Computed values

- orthorhombic ZnAs: DFT (PBE) atomic volume 20.1 Å^3/atom; vs experiment: volume = 19.49 Å³/atom (300 K, diffraction)
- InAl3AsSb3 [R3m], Hg substituting for In, 1 in 4: vdW-DF2 (remark: doubtful: it includes the strain energy of another functional's geometry) ΔE_sub 0.62 eV
- ThCr2Si2-type BaRu₂As₂ [I4/mmm, tetragonal], silicon incorporated on the arsenic sublattice, 1 in 10: DFT (PBE) average DOS within approximately ±0.4 eV of the Fermi level 0.409 states/eV per atom
- monoclinic Ba₄CdSnAs₄ [Cm, monoclinic]: DFT (PBEsol) atomic volume 32.1 Å^3/atom
- zinc-blende AlP [F-43m, cubic], (110) surface, 7.7 Å film: PBEsol+D3(BJ) computed minimum direct energy gap 1.718 eV; vs experiment: bulk AlP (F-43m): smallest direct gap = 3.6 eV (298 K, at zone centre)
- cubic Laves phase NaAu₂, neutral sodium antisite on the gold site, 24-atom cell, Na-rich: DFT (PBEsol) (remark: doubtful: it includes the strain energy of another functional's geometry) energy of formation -0.12 eV
- orthorhombic CoAuSi₂ [Pmn2₁, orthorhombic], (100) surface, 10.5 Å film: DFT (PBEsol) work function 4.65 eV
- orthorhombic ordered MnGa₀.₅Al₀.₅ [Pmmm, orthorhombic], (110) surface, 10.9 Å film: PW91 magnetic moment 1.36 Bohr magnetons per atom
- trigonal GeCSi₂O₈ [P3, trigonal]: DFT (PBEsol) hole effective mass mh* harmonically averaged over directions 1.950 m₀
- monoclinic PbSnO₂ [P2₁/m, monoclinic], two-dimensional crystal, 2 layers: HSE06@PBE computed minimum direct energy gap 2.864 eV
- orthorhombic TiNbSi₄ [F222, orthorhombic], (110) surface, 6.2 Å film: DFT (PBE) (remark: doubtful: it includes the strain energy of another functional's geometry) specific surface energy 2.42 J m⁻²
- IrPt2PdSi4 [Pm]: DFT (PBE) average DOS within approximately ±0.4 eV of the Fermi level 0.246 states/eV per atom
- δ′-NbN [P6₃/mmc, hexagonal], carbon incorporated on the nitrogen sublattice, 1 in 18: DFT (PBEsol) unit cell dimension a 2.963 Å, cell length c 5.494 Å, average bond length at the dopant site (6 nearest neighbors) 2.186 Å, volumetric strain based on volume per atom 0.218 %
- ordered NiGe₀.₅Si₀.₅, (100)-cut slab, about 9 Å thick, with Ti for the outermost Ge: DFT (PBE) average DOS within approximately ±0.2 eV of the Fermi level 0.490 states/eV per atom
- trigonal ordered Ge₀.₇₅Si₀.₂₅ [P3m1, trigonal], (11-20) surface, 11.8 Å film, hydrogen-capped: DFT (PBEsol) distance between the slab's top and bottom atomic planes, not counting H 9.921 Å, shortest distance between non-H atoms 2.393 Å
- trigonal ordered Ge₀.₆₂₅Si₀.₃₇₅ [P3m1, trigonal], antimony incorporated on the germanium sublattice (site 4 of 10), 10% Sb: r2SCAN meta-GGA unit cell dimension a 3.962 Å, cell length c 26.50 Å, average bond length at the dopant site (4 nearest neighbors) 2.631 Å, volumetric strain based on volume per atom 3.879 %
- Zr2SnGeSi2N8 [Pm]: PET-OMat-S (machine-learned potential) (remark: doubtful: the cell and its end members may not have kept one structure) ΔE_mix vs. Pm Sn₃GeSi₂N₈ and Pm Zr₃GeSi₂N₈ -4.609 meV/atom
- orthorhombic InSe [Pnnm, orthorhombic], (001) surface, 4.1 Å film: DFT (PBEsol) specific surface energy 0.14 J m⁻²
- orthorhombic HfTiN [Cmmm, orthorhombic]: LAK average DOS within approximately ±0.4 eV of the Fermi level 0.418 states/eV per atom
- HgSbSe₃, two-dimensional crystal: DFT (PBEsol) CBM depth below vacuum 4.96 eV
- trigonal ordered Mg₀.₅Zn₀.₅Te [P3m1, trigonal], (11-20) surface, 13.4 Å film: PW91 computed minimum direct energy gap 1.902 eV
- Ag16Br4SI11 [P3m1]: DFT (PBE) computed largest spacing between adjacent energy levels near the Fermi level 1.385 eV, computed gap between the highest occupied and lowest unoccupied levels 0.000 eV
- trigonal HfSSe [P3m1, trigonal]: PBE0@PBE computed Eg 2.01 eV
- monoclinic Y₃In₂Al₃N₈ [Cm, monoclinic]: DFT (PBEsol) atomic volume 11.7 Å^3/atom
- monoclinic ordered CsK₀.₅Rb₀.₅S₃ [Cm, monoclinic], (010) surface, 7.6 Å film: DFT (PBEsol) VBM depth below vacuum 4.38 eV
- La2C3 [I-43d]: r2SCAN meta-GGA average DOS within approximately ±0.4 eV of the Fermi level 0.609 states/eV per atom
- Si2GeN4 [P1], Ga substituting for Ge (site 2 of 4), 1 in 4: DFT (PBE) ΔE_sub 1.25 eV
- hexagonal Mg₁₄AgSb [P-6m2, hexagonal], neutral magnesium vacancy (next to 2 Ag and 10 Mg), 32-atom cell, from the pure elements: PET-MAD-S 1.6 (machine-learned potential) energy of formation 0.76 eV
- η-AuSn₄ [Ccce, orthorhombic]: SevenNet-l3i5 (machine-learned potential) atomic volume 26.3 Å^3/atom; vs experiment: AuSn4 (Aea2): volume = 24.84 Å³/atom (diffraction)
- OsSnS [Pmn21], (100) surface, 6.1 Å film: DFT (PBE) VBM depth below vacuum 4.33 eV
- MnCo3 [Pm-3m]: SCAN (remark: doubtful: it includes the strain energy of another functional's geometry) alloy formation energy referenced to the Fm-3m phases of manganese and cobalt 19.09 meV/atom
- In3GaAs2Sb2 [Cm]: PET-MAD-S 1.6 (machine-learned potential) wavenumber of the lowest-lying optical phonon at the Brillouin zone centre (negative if imaginary) 40.25 cm-1